Simulation summary

Compound & Space group & System & Method & Remark & Result & expt. \\
\hline
Cu$_{6}$InAuS$_{4}$ & R-3, #148 & -1.5% (10-10) biaxial strain, out-of-plane dimension fixed & PET-OMAD-S (machine-learned potential) & - & energy relative to the unstrained cell 2.946 meV/atom; mean in-plane stress, positive in tension -2.108 GPa & - \\
Bi2Te2S & R-3m & +1.2% biaxial strain in the (0001) plane & PBEsol+D3(BJ) & - & theoretical band gap 0.00 eV & unstrained Bi2Te2S (R-3m): band gap 0.22 eV (polycrystal, from the Seebeck coefficient against temperature) \\
Ge$_{3}$Hf$_{2}$SnO$_{9}$ & P3m1, #156 & - & DFT-PBEsol & - & mean electron effective mass 0.65 m_e & - \\
Sn$_{3}$S$_{5}$Se & P3m1, #156 & +1% uniaxial deformation along [11-20] & PBE+D3(BJ) & - & volume 23.1 Å³/atom & - \\
ordered In$_{0.25}$Ga$_{0.75}$As & P-43m, #215 & biaxially strained by -1.2% in the (001) plane & DFT-r2SCAN & doubtful: it includes the strain energy of another functional's geometry & energy relative to the unstrained cell 3.194 meV/atom & - \\
Mn$_{6}$SiSnC$_{2}$ & P4/mmm, #123 & +2.4% (001) biaxial strain, out-of-plane dimension fixed & DFT-PBEsol & - & mean distance to the nearest neighbour 2.069 Å; shortest distance from Si to its first shell of neighbours 2.632 Å; longest distance from Si to its first shell of neighbours 2.746 Å & - \\
YNi$_{9}$Ga$_{4}$ & I4/mcm, #140 & - & DFT-PBE & - & formation energy -0.40 eV/atom & - \\
LiNbV$_{2}$O$_{8}$ & Pmmn, #59 & - & PBE+U & - & volume 12.6 Å³/atom & - \\
hexagonal ZnSe & - & - & DFT-PBEsol & - & elastic constant C33 122.9 GPa; elastic constant C44 23.20 GPa & - \\
willemite-II Si3N4 & I-43d & at 1.5 GPa & DFT-r2SCAN & doubtful: it includes the strain energy of another functional's geometry & enthalpy relative to the P31c structure 87.81 meV/atom & - \\
ordered Sn$_{0.125}$Si$_{0.375}$Ge$_{0.5}$ & R3m, #160 & biaxially strained by -2.4% in the (10-10) plane & DFT (LDA) & - & lattice constant a 4.008 Å; lattice constant c 38.27 Å; density 4.714 g/cm³; mean distance to the nearest neighbour 2.371 Å; shortest distance from Si to its first shell of neighbours 2.329 Å; longest distance from Si to its first shell of neighbours 2.416 Å & - \\
eta2-AlCu & - & biaxially strained by -2.4% in the (001) plane & EAM (force field) & - & energy relative to the unstrained cell 13.71 meV/atom; mean in-plane stress, positive in tension -7.014 GPa & - \\
KLiMn3O6 & C2 & at 12 GPa & DFT-PBEsol & - & lattice constant a 5.206 Å; lattice constant b 8.259 Å; lattice constant c 5.491 Å; density 4.489 g/cm³; mean distance to the nearest neighbour 1.923 Å & - \\
gamma-TiAl & P4/mmm & - & DFT-PBEsol & - & volume 15.8 Å³/atom & - \\
Ti$_{2}$N$_{2}$ClBr & Pmm2, #25 & biaxially strained by -0.75% in the (001) plane & PBE+D3(BJ) & without LO-TO splitting & highest zone-center phonon frequency 665 cm-1 & - \\
Hf$_{2}$ZrVSe$_{8}$ & P-3m1, #164 & biaxially strained by +2% in the (0001) plane & DFT (LDA) & - & net magnetic moment 0.09 μB/atom & - \\
SrEu$_{2}$C$_{18}$ & P4/mmm, #123 & - & PBE+U & - & net magnetic moment 0.67 μB/atom & - \\
MoVS$_{3}$Se & P3m1, #156 & biaxially strained by -2.4% in the (0001) plane & PBE+D3(BJ) & - & net magnetic moment 0.11 μB/atom & - \\
InBSb$_{2}$ & P-4m2, #115 & ε = +3% along [001], all other strain components zero & DFT-r2SCAN & doubtful & density of states within about 0.2 eV of the Fermi level 0.096 states/eV per atom & - \\
FeCl$_{2}$ & C2/m, #12 & biaxially strained by -1.5% in the (001) plane & rev-vdW-DF2 & not the ground state & net magnetic moment 0.00 μB/atom & unstrained FeCl2 (R-3m): saturation moment per atom 1.467 μB (single crystal, in a saturating field, 4.2 K, saturation magnetisation above the metamagnetic transition) \\
Hf$_{3}$CN$_{2}$ & Immm, #71 & in the unit cell of Nb$_{3}$CN$_{2}$ & DFT-PBE & - & mean distance to the nearest neighbour 2.213 Å; mean distance from the Hf site to its 6 nearest neighbours 2.223 Å & - \\
zinc-blende GaAs & F-43m & - & DFT (LDA) & without LO-TO splitting & highest zone-center phonon frequency 274 cm-1 & highest zone-centre phonon 267.5 cm⁻¹ (zone-centre TO phonon) \\
hexagonal CdSe & - & - & HSE06@PBE & - & theoretical band gap 1.47 eV & band gap 1.74 eV (300 K) \\
BaCr$_{2}$Nb$_{2}$O$_{9}$ & Cmc2$_{1}$, #36 & - & PBE+U & - & formation energy -2.76 eV/atom & - \\
CdPbSSe & R3m, #160 & +2% (10-10) biaxial strain, out-of-plane dimension fixed & DFT-PBEsol & - & mean in-plane stress, positive in tension 2.627 GPa & - \\
TaV & Cmmm, #65 & - & DFT-PBE & - & lattice constant a 3.220 Å; lattice constant b 4.601 Å; lattice constant c 4.340 Å; density 11.98 g/cm³; mean distance to the nearest neighbour 2.702 Å & - \\
SrCa$_{6}$Sn & P4/mmm, #123 & - & DFT-PBEsol & - & volume 36.4 Å³/atom & - \\
HfNbCN & P2/m, #10 & - & DFT-PBEsol & - & volume 11.3 Å³/atom & - \\
Mn$_{2}$AlC$_{2}$ & Cmmm, #65 & - & DFT-PBEsol & - & net magnetic moment 0.10 μB/atom & - \\
TaVO5 & Cmcm & - & PET-OMat-S (machine-learned potential) & - & volume 16.7 Å³/atom & TaVO5 (Pnma): volume 16.19 Å³/atom (diffraction) \\
LiZnP & F-43m & +2% biaxial strain in the (001) plane, other dimensions held & DFT-PBEsol & without LO-TO splitting & highest zone-center phonon frequency 363 cm-1 & unstrained LiZnP (F-43m): highest zone-centre phonon 363 cm⁻¹ (Raman scattering) \\
NbZr$_{3}$N$_{4}$ & Cmmm, #65 & +4.5% [001]/[100] shear strain & RPBE & - & density of states within about 0.2 eV of the Fermi level 0.396 states/eV per atom & - \\